DFT results

germanium monoxide, sheet
functional: r2SCAN+SOC
calculated widest gap near the Fermi level: 3.156 eV
calculated gap between filled and empty levels: 3.156 eV

Br3 Cu2 Hg1 I1 (space group P1), Se substitutional on I, 1 in 5
functional: WC
remark: doubtful: the moment doesn't fit the electron count, so bands are partly filled on this k-mesh
calculated widest gap near the Fermi level: 0.604 eV
calculated gap between filled and empty levels: 0.000 eV

Br3 Cu1 Rb2 (space group Pnma)
functional: DD-RSH-CAM
calculated widest gap near the Fermi level: 5.928 eV
calculated gap between filled and empty levels: 5.928 eV

Ba2MgSeO6 (space group Fm-3m), neutral H interstitial, 40-atom cell
functional: PBE0
remark: doubtful: a hybrid seldom loses a moment, so this one has probably kept a false state from its start
calculated widest gap near the Fermi level: 1.431 eV
calculated gap between filled and empty levels: 0.000 eV
net spin moment of the cell: 0.000 μB
largest spin moment on one atom: 0.000 μB

Cs2AcYS4 (space group P2/m), Br substituting for S (next to 2 Ac and 1 Y), 1 in 16
functional: hybrid DFT (HSE06)
calculated widest gap near the Fermi level: 3.197 eV
calculated gap between filled and empty levels: 0.000 eV

bismuth oxyselenide (space group I4/mmm)
functional: DFT (PBEsol)
calculated widest gap near the Fermi level: 0.436 eV
calculated gap between filled and empty levels: 0.436 eV

AgNCO (space group Cmcm), Fe substituting for Ag, 1 in 8
functional: hybrid DFT (HSE06)
calculated widest gap near the Fermi level: 1.264 eV
calculated gap between filled and empty levels: 1.264 eV
net spin moment of the cell: 3 μB
largest spin moment on one atom: 2.877 μB
measured: undoped AgNCO (Cmcm): optical gap 4.0 eV (optical)

cesium metaphosphate (space group Pnma)
functional: hybrid DFT (HSE06)
calculated widest gap near the Fermi level: 6.637 eV
calculated gap between filled and empty levels: 6.637 eV